First-principles data

Calculations on CdCoO₂ in #166 (+3.6% biaxial strain in the (0001) plane) with GGA-PBEsol yield a lattice constant a of 3.175 Å, a lattice constant c of 15.35 Å, a density of 7.556 g/cm³, a mean distance to the nearest neighbour of 2.192 Å, a shortest distance from O to its first shell of neighbours of 2.144 Å and a longest distance from O to its first shell of neighbours of 2.335 Å.

With PBE+U, we obtain for Ba₂LaMnO₅ in #4 a lattice constant a of 7.434 Å, a lattice constant b of 6.437 Å, a lattice constant c of 7.636 Å and a β of the conventional cell of 112.5 °.

With PBE+D3(BJ), we obtain for CdSnBr₆ in #146 a lattice constant a of 6.800 Å, a lattice constant c of 18.75 Å, a density of 4.714 g/cm³ and a mean distance to the nearest neighbour of 2.668 Å.

Calculations on GeSi₁₁ in #8 with GGA-PBE yield a lattice constant a of 12.87 Å, a lattice constant b of 3.882 Å, a lattice constant c of 10.98 Å, a density of 2.554 g/cm³, a mean distance to the nearest neighbour of 2.369 Å and a β of the conventional cell of 115.2 °.

Calculations on InFe₃O₆ in #146 (-1.5% biaxial strain in the (0001) plane) with GGA-PBEsol yield a lattice constant a of 5.057 Å, a lattice constant c of 14.05 Å, a density of 6.057 g/cm³, a mean distance to the nearest neighbour of 1.938 Å, a shortest distance from Fe to its first shell of neighbours of 1.916 Å and a longest distance from Fe to its first shell of neighbours of 2.116 Å.

Calculations on AgCu₂Sn in #25 (-2.25% uniaxial strain along [001]) with GGA-PBEsol yield a lattice constant a of 4.445 Å, a lattice constant b of 5.650 Å, a lattice constant c of 4.877 Å, a density of 9.590 g/cm³, a mean distance to the nearest neighbour of 2.714 Å and a shortest distance from Ag to its first shell of neighbours of 2.687 Å.

With GGA-PBE, we obtain for Pb₃ZrTi₂O₉ in #35 (+3.6% uniaxial strain along [010]) a lattice constant a of 5.613 Å, a lattice constant b of 17.32 Å, a lattice constant c of 4.339 Å, a density of 7.498 g/cm³, a mean distance to the nearest neighbour of 2.033 Å and a shortest distance from O to its first shell of neighbours of 1.750 Å.

With PBE+D3(BJ), we obtain for Sn₃SSe₅ in #156 a lattice constant a of 3.806 Å, a lattice constant c of 17.90 Å, a density of 5.791 g/cm³, a mean distance to the nearest neighbour of 2.697 Å, a shortest distance from Se to its first shell of neighbours of 2.714 Å and a longest distance from Se to its first shell of neighbours of 2.720 Å.

Experimentally, PtTe2 (P-3m1) has a = 4.01, c = 5.201 Å (CdI2 type) and a density of 10.16 g/cm³ (moncheite). Calculations on 1T-PtTe₂ with PBE+D3(BJ) yield a lattice constant a of 4.050 Å, a lattice constant c of 5.086 Å, a density of 10.35 g/cm³ and a mean distance to the nearest neighbour of 2.705 Å.

With GGA-PBE, we obtain for TaNbC₂ in #174 (+2.25% uniaxial strain along [0001]) a lattice constant a of 5.254 Å, a lattice constant c of 6.157 Å, a density of 10.08 g/cm³, a mean distance to the nearest neighbour of 2.174 Å, a shortest distance from Ta to its first shell of neighbours of 2.151 Å and a longest distance from Ta to its first shell of neighbours of 2.213 Å.

In experiments on unstrained Mo2BC (Cmcm), the density is 8.74 g/cm³ (from unit cell). Calculations on Mo2BC in I-4m2 (-1% biaxial strain in the (001) plane) with GGA-PBEsol yield a lattice constant a of 3.069 Å, a lattice constant c of 16.64 Å, a density of 9.103 g/cm³, a mean distance to the nearest neighbour of 2.058 Å, a shortest distance from Mo to its first shell of neighbours of 2.265 Å and a longest distance from Mo to its first shell of neighbours of 2.466 Å.

With GGA-PBE, we obtain for TiNbC in P3m1 (-1% biaxial strain in the (0001) plane) a lattice constant a of 3.056 Å, a lattice constant c of 4.966 Å, a density of 6.317 g/cm³, a mean distance to the nearest neighbour of 2.143 Å, a shortest distance from C to its first shell of neighbours of 2.125 Å and a longest distance from C to its first shell of neighbours of 2.180 Å.

Calculations on Co2HfSi2 in I4/mmm with GGA-PBEsol yield a lattice constant a of 3.689 Å, a lattice constant c of 9.523 Å, a density of 9.032 g/cm³ and a mean distance to the nearest neighbour of 2.342 Å.

With GGA-PBEsol, we obtain for Pt₃Ni₃Ge₂Si in #6 (-1.5% biaxial strain in the (001) plane) a lattice constant a of 6.146 Å, a lattice constant b of 3.421 Å, a lattice constant c of 6.366 Å, a density of 13.15 g/cm³, a mean distance to the nearest neighbour of 2.352 Å and a shortest distance from Ge to its first shell of neighbours of 2.304 Å.

Calculations on BaCaZr₂O₆ in #123 (at 2.5 GPa) with GGA-PBE yield a lattice constant a of 4.154 Å, a lattice constant c of 8.303 Å, a density of 5.283 g/cm³, a mean distance to the nearest neighbour of 2.233 Å, a shortest distance from Zr to its first shell of neighbours of 2.029 Å and a longest distance from Zr to its first shell of neighbours of 2.123 Å.

In experiments on unstrained TiO2 (rutile, P42/mnm), the density is 4.17 g/cm³. In experiments on unstrained TiO2 (tP6, P42/mnm), a = 4.59 Å. Calculations on rutile TiO₂ in #136 (+1% biaxial strain in the (001) plane) with GGA-PBEsol yield a lattice constant a of 4.640 Å, a lattice constant c of 2.922 Å, a density of 4.216 g/cm³, a mean distance to the nearest neighbour of 1.942 Å, a shortest distance from Ti to its first shell of neighbours of 1.942 Å and a longest distance from Ti to its first shell of neighbours of 2.001 Å.

With GGA-PBE, we obtain for orthorhombic LaLuO₃ (-1.5% uniaxial strain along [010]) a lattice constant a of 6.032 Å, a lattice constant b of 8.273 Å, a lattice constant c of 5.848 Å, a density of 8.236 g/cm³, a mean distance to the nearest neighbour of 2.237 Å and a shortest distance from Lu to its first shell of neighbours of 2.202 Å.

With GGA-PBEsol, we obtain for Sc₂GaN₃ in #164 (-0.8% uniaxial strain along [11-20]) a lattice constant a of 3.129 Å, a lattice constant c of 7.513 Å, a density of 5.287 g/cm³, a mean distance to the nearest neighbour of 2.174 Å, a shortest distance from N to its first shell of neighbours of 2.142 Å and a longest distance from N to its first shell of neighbours of 2.233 Å.

With GGA-PBEsol, we obtain for Mo₃O in #163 (at 3 GPa) a lattice constant a of 4.954 Å, a lattice constant c of 9.741 Å, a density of 9.748 g/cm³, a mean distance to the nearest neighbour of 2.148 Å, a shortest distance from O to its first shell of neighbours of 2.143 Å and a longest distance from O to its first shell of neighbours of 2.181 Å.

Calculations on CoAg in #187 with GGA-PBE yield a lattice constant a of 2.719 Å, a lattice constant c of 4.581 Å, a density of 9.446 g/cm³ and a mean distance to the nearest neighbour of 2.719 Å.

In experiments on unstrained Y5Si3 (D8_8, P63/mcm), a = 8.4, c = 6.3 Å. In experiments on unstrained Y5Si3 (P63/mcm), the density is 4.514 g/cm³ (X-ray). With r²SCAN, we obtain for Y5Si3 in P63/mcm (-0.5% uniaxial strain along [0001]) a lattice constant a of 8.460 Å, a lattice constant c of 6.366 Å, a density of 4.450 g/cm³, a mean distance to the nearest neighbour of 2.945 Å, a shortest distance from Y to its first shell of neighbours of 2.909 Å and a longest distance from Y to its first shell of neighbours of 3.792 Å.

With rev-vdW-DF2, we obtain for Al₃B₅N₈ in #25 (at 1 GPa) a lattice constant a of 2.703 Å, a lattice constant b of 6.140 Å, a lattice constant c of 9.700 Å, a density of 2.548 g/cm³, a mean distance to the nearest neighbour of 1.525 Å and a shortest distance from Al to its first shell of neighbours of 1.695 Å.

With GGA-PBEsol, we obtain for Ga₅Cl₉ in #167 (at 6 GPa) a lattice constant a of 11.08 Å, a lattice constant c of 15.59 Å, a density of 4.011 g/cm³, a mean distance to the nearest neighbour of 2.438 Å and a mean distance from the Ga site to its first shell of neighbours of 2.963 Å.

Measurements on unstrained NaInS2 (R-3m) find a = 3.803, c = 19.89 Å (powder, X-ray diffraction). Calculations on NaInS₂ in #166 (+1.2% biaxial strain in the (0001) plane) with GGA-PBE yield a lattice constant a of 3.896 Å, a lattice constant c of 19.95 Å, a density of 3.835 g/cm³, a mean distance to the nearest neighbour of 2.741 Å, a shortest distance from In to its first shell of neighbours of 2.679 Å and a longest distance from In to its first shell of neighbours of 2.679 Å.

With GGA-PBEsol, we obtain for Eu₂GaAl₃ in #166 a lattice constant a of 5.575 Å, a lattice constant c of 13.79 Å, a density of 6.103 g/cm³ and a mean distance to the nearest neighbour of 2.950 Å.

Calculations on InHg₃O₂ in #51 with GGA-PBE yield a lattice constant a of 7.152 Å, a lattice constant b of 6.342 Å, a lattice constant c of 6.113 Å, a density of 8.967 g/cm³ and a mean distance to the nearest neighbour of 2.254 Å.

Calculations on La₂NP in #166 with GGA-PBE yield a lattice constant a of 3.985 Å, a lattice constant c of 19.93 Å, a density of 5.868 g/cm³, a mean distance to the nearest neighbour of 2.785 Å, a shortest distance from N to its first shell of neighbours of 2.728 Å and a longest distance from N to its first shell of neighbours of 2.728 Å.

Calculations on WMoSi₄ in #3 with GGA-PBEsol yield a lattice constant a of 6.587 Å, a lattice constant b of 4.578 Å, a lattice constant c of 7.928 Å, a density of 8.171 g/cm³, a mean distance to the nearest neighbour of 2.556 Å and a β of the conventional cell of 90.00 °.

With GGA-PBE, we obtain for CuBiO₂ in #156 (at 4 GPa) a lattice constant a of 3.934 Å, a lattice constant c of 4.749 Å, a density of 7.942 g/cm³, a mean distance to the nearest neighbour of 2.150 Å, a shortest distance from Cu to its first shell of neighbours of 2.150 Å and a longest distance from Cu to its first shell of neighbours of 2.299 Å.

Calculations on ScPb₂NbO₆ in #25 (+1.5% uniaxial strain along [010]) with r²SCAN yield a lattice constant a of 4.011 Å, a lattice constant b of 8.209 Å, a lattice constant c of 4.247 Å, a density of 7.697 g/cm³, a mean distance to the nearest neighbour of 2.045 Å and a shortest distance from O to its first shell of neighbours of 1.816 Å.

With GGA-PBEsol, we obtain for Ga4Sn3Pb in I-42m (at 1 GPa) a lattice constant a of 7.716 Å, a lattice constant c of 6.124 Å, a density of 7.672 g/cm³, a mean distance to the nearest neighbour of 2.812 Å, a shortest distance from Sn to its first shell of neighbours of 2.788 Å and a longest distance from Sn to its first shell of neighbours of 3.062 Å.

In experiments on unstrained MgSb2O6 (bystromite, P42/mnm), the density is 5.7 g/cm³ (natural mineral). In experiments on unstrained MgSb2O6 (trirutile, P42/mnm), a = 4.63, c = 9.21 Å. With GGA-PBE, we obtain for MgSb2O6 in P42/mnm (+3% biaxial strain in the (001) plane) a lattice constant a of 4.869 Å, a lattice constant c of 9.238 Å, a density of 5.517 g/cm³, a mean distance to the nearest neighbour of 2.019 Å, a shortest distance from Sb to its first shell of neighbours of 2.006 Å and a longest distance from Sb to its first shell of neighbours of 2.080 Å.